Computed values

TiN (P-6m2); MS-B86bl (remark: doubtful); net magnetization 0.37 μ_B/atom
ilmenite-type NiMnO3 (R-3), -3% (0001) biaxial strain; r2SCAN meta-GGA; net magnetization 0.20 μ_B/atom [experimental value: unstrained NiMnO3 (R-3): saturation moment per atom 0.152 μB (0 K)]
VMoSe4 (P-6m2), keeping the MoVS4 lattice; rVV10; net magnetization 0.13 μ_B/atom
inverse Heusler GaFeMn2 (F-43m), -1% (001) biaxial strain; DFT (PBEsol) (remark: doubtful); net magnetization 0.27 μ_B/atom [experimental value: unstrained GaFeMn2 (tetragonal Heusler (D0_22-type), I4/mmm): saturation moment per atom 0.1775 μB (5 K, magnetometry)]